Calculated properties

Formula & Space group & Case & Theory & Remark & Result & measured \\
\hline
Zr$_{2}$CuSb$_{3}$ & P-4m2, No. 115 & - & DFT (r2SCAN) & - & volume per atom 24.6 Å³/atom & volume = 22.51 Å³/atom (diffraction) \\
Li$_{4}$Sr$_{2}$MgSi$_{2}$N$_{6}$ & C2/m, No. 12 & - & DFT (r2SCAN) & - & compression modulus 96 GPa & - \\
LiPd$_{2}$Sn & Fm-3m, No. 225 & - & DFT (r2SCAN) & - & net spin moment 0.00 μ_B/atom & - \\
Sr(N3)2 & Fddd & - & r2SCAN with independent particles and HSE06's gap, where absorption reaches 1 per μm & 0.38 eV above the gap & photon energy at which the absorption coefficient reaches 1 μm⁻¹ 5.34 eV & - \\
GaAlN2 & P3m1 & - & HSE06, on the structure from r2SCAN, of the electrons alone, at long wavelengths & - & HSE06-calculated refractive-index anisotropy Δn 0.034; HSE06 refractive index 2.148 & - \\
BaLaCuSe3 & Pnma & (001) surface & r2SCAN+rVV10 & - & surface energy per unit area 0.71 J m-2 & - \\
tsumoite (bismuth monotelluride) & - & - & r2SCAN+rVV10 & - & ΔH$_{f}$ -0.23 eV per atom & formation enthalpy = -34 kJ/mol (298 K, EMF of concentration cells) \\
In$_{4}$GeSe$_{8}$ & R3m, No. 160 & - & HSEsol & - & volume per atom 25.8 Å³/atom & - \\
LuAuO$_{2}$ & R-3m, No. 166 & - & r2SCANh & without LO-TO splitting & maximum zone-center phonon frequency (no LO-TO splitting) 675 1/cm & - \\
MgZn$_{4}$O$_{5}$ & Cmc2$_{1}$, No. 36 & - & DFT (r2SCAN) & - & hydrostatic piezoelectric coefficient d$_{h}$ 0.5 pC/N; lowest principal piezoelectric d coefficient (E ∥ polar axis) -6.2 pC/N; maximum shear piezoelectric coefficient 17.2 pC/N; maximum thickness-shear electromechanical coupling coefficient k² 16.3 % & - \\
Mg2Ge2As3P & C2 & - & r2SCANh & - & calculated min. direct gap 1.97 eV; calculated E$_{g}$ (with SOC) 1.93 eV; D$_{calc}$ 3.92 g cm⁻³; ΔE vs. competing phases 10 meV per atom & - \\
Sr$_{3}$InIrO$_{6}$ & R-3c, No. 167 & - & Meep, on r2SCAN with the gap of HSE06 & - & extinction ratio of the wire-grid polariser at a wavelength of 248 nm 6.4 dB; WGP transmittance at 248 nm 78 % & - \\